Calculations on tetragonal BaTiO3 (P4mm) (at 8 GPa) with AM05 (remark: without LO-TO splitting) yield a top zone-centre optical mode of 506 cm⁻¹. In experiments on BaTiO3 (P4mm) at ambient pressure, the highest zone-centre phonon is 515 cm⁻¹ (single crystal, Raman).
Calculations on Ni3Co3MoTa (Pm) (-2.25% biaxial (001) strain at constant perpendicular cell length) with PBEsol yield a density of electronic states g(E) within roughly 0.2 eV on either side of the Fermi level of 0.595 states/eV per atom, a strain energy per atom of 25.94 meV atom⁻¹ and a mean in-plane stress (negative in compression) of -16.93 GPa.